Calculated properties

With PET-OMat-S+D3(BJ) (machine-learned potential), we obtain for Ga2SeS (P-6m2, no. 187) (under biaxial strain of -0.5% in the (0001) plane) (remark: without LO-TO splitting) a maximum zone-center phonon frequency (no LO-TO splitting) of 341 cm⁻¹. Experimentally, unstrained GaSe0.5S0.5 (alloy, layered hexagonal, P63/mmc) has a highest zone-centre phonon of 340 cm⁻¹ (Raman spectroscopy).
Calculations on Zn2STe (P3m1, no. 156) (+3.38% shear deformation between [1-100] and [11-20]) with DFT-LDA yield a strain energy per atom of 2.128 meV per atom and a shear stress component of 0.862 GPa.
Calculations on CoPtPdNi (Cmmm, no. 65) ([001] axis strained uniaxially by +0.5%) with DFT (PBE) yield an electronic density of states near the Fermi level (within about 0.2 eV) of 1.262 states/eV per atom, a spin polarization near E_F of -62.22 %, a maximum site-projected spin moment of 1.948 μ_B, a strain energy per atom of 0.304 meV per atom and a uniaxial stress (+ tensile, − compressive) of 1.299 GPa.
Calculations on vacancy-ordered double perovskite Rb2SnBr6 with r²SCAN0 yield a calculated band gap of 3.28 eV.
Calculations on Sr2SeSO2 (Cc, no. 9) with SevenNet-0 (machine-learned potential) yield a bulk modulus B_0 of 44 GPa.
With HSE06@PBE, we obtain for a freestanding sheet of GeSb2Te4 a calculated minimum direct energy gap of 1.213 eV.
Calculations on HfTiCN (R3m, no. 160) (lattice parameters set to HfZrCN values) with r2SCAN meta-GGA yield an electronic density of states near the Fermi level (within about 0.2 eV) of 0.342 states/eV per atom and a mean Fermi speed of 5.969 10⁵ m/s.
With DFT (PBE), we obtain for Mg2Cd2Se3Te (Cm) (+2.4% biaxial strain in the (001) plane) an a-axis lattice constant of 14.94 Å, a unit cell dimension b of 4.513 Å, a lattice constant c of 7.411 Å, a calculated density of 4.340 g/cm3, an average nearest-neighbour interatomic distance of 2.664 Å and a minimum first-shell distance around Mg of 2.618 Å.
Calculations on KCl with r2SCAN meta-GGA yield a mean atomic volume of 30.7 A^3/atom. In the lab, KCl (Fm-3m) shows a volume of 31.08 Å³/atom (298 K, diffraction).
Calculations on W3CP2 (R32, no. 155) with BLYP yield an electronic density of states near the Fermi level (within about 0.2 eV) of 0.448 states/eV per atom.
Calculations on Hf4Ni7Ge6 (Im-3m, no. 229) ([001] axis strained uniaxially by +0.8%) with r2SCAN meta-GGA yield an electronic density of states near the Fermi level (within about 0.4 eV) of 0.723 states/eV per atom, a strain energy per atom of 0.413 meV per atom and a uniaxial stress (+ tensile, − compressive) of 1.267 GPa.
Calculations on IrNi5Cu2Al8 (Cmmm, no. 65) with SevenNet-l3i5 (machine-learned potential) (remark: without LO-TO splitting) yield a maximum zone-center phonon frequency (no LO-TO splitting) of 364 cm⁻¹.
With MS2, we obtain for GeSi5C5Sn (R3, no. 146) (under biaxial strain of +2% in the (0001) plane) a strain energy per atom of 13.96 meV per atom and a mean in-plane normal stress in the tension-positive convention of 8.817 GPa.
Calculations on IrRuGeSi (Pmn21) with DFT (PBE) yield a mean atomic volume of 14.6 A^3/atom.
With PBE+D3(BJ), we obtain for BiInTa2Se8 (P2, no. 3) (P = 2 GPa) an a-axis lattice constant of 5.698 Å, a unit cell dimension b of 7.781 Å, a lattice constant c of 6.383 Å, a calculated density of 7.732 g/cm3, an average nearest-neighbour interatomic distance of 2.609 Å and a minimum first-shell distance around Bi of 2.823 Å.
With DFT-LDA, we obtain for a sheet of SnO2 (on the lattice of PtO2) an IP of 8.90 eV.
Calculations on V3Rh (Pm-3n, no. 223) with r2SCAN meta-GGA (remark: doubtful) yield an electronic density of states near the Fermi level (within about 0.2 eV) of 0.666 states/eV per atom.
Calculations on Na2Te (P6_3/mmc, no. 194) (P = 0.5 GPa) with DFT (PBE) yield a Voigt–Reuss–Hill shear modulus of 7.50 GPa, a VRH-averaged elastic modulus E of 20.31 GPa, a single-crystal elastic constant C11 of 39.81 GPa, a single-crystal elastic constant C12 of 32.22 GPa and a single-crystal elastic constant C13 of 12.29 GPa.
With PET-OMat-S (machine-learned potential), we obtain for IrNiSi2 (P4mm, no. 99) a heat of formation of -0.48 eV per atom.
Calculations on wurtzite CdO with HSEsol yield a calculated minimum direct energy gap of 0.975 eV. In experiments on CdO (rocksalt, Fm-3m), the smallest direct gap is 2.3 eV (optical band gap).
Calculations on a freestanding sheet of WTe2 (biaxially strained in plane by +0.75%) with DFT (PBE) yield an electron affinity (EA) of 3.73 eV.
With PET-OMAD-S (machine-learned potential), we obtain for HYO2 (Pmn21) a mean atomic volume of 11.2 A^3/atom.
With AM05, we obtain for RbCa4AsO3 (P-6m2) (+0.8% uniaxial strain along [0001]) a calculated band gap of 1.39 eV.
Calculations on Ti2CSn MAX phase (P63/mmc) (+0.8% biaxial strain in the (0001) plane) with DFT (PBE) yield an electronic density of states near the Fermi level (within about 0.2 eV) of 0.454 states/eV per atom.